When LiCu3SiSe4 (space group Pnma) is calculated with r²SCAN, the mean atomic volume is 19.2 A^3/atom.
When GeSe$_{3}$Si (space group #12) is calculated with r2SCAN+D4, the mean atomic volume is 25.5 A^3/atom.
When Bi$_{3}$O$_{36}$ScTa$_{12}$ (space group #6) is calculated with r2SCANh, the mean atomic volume is 12.5 A^3/atom.
As measured, CaO (Fm-3m) has a volume of 13.92 Å³/atom (300 K, diffraction). We ran r²SCAN on rock-salt CaO (space group Fm-3m) and found that its mean atomic volume is 13.8 A^3/atom.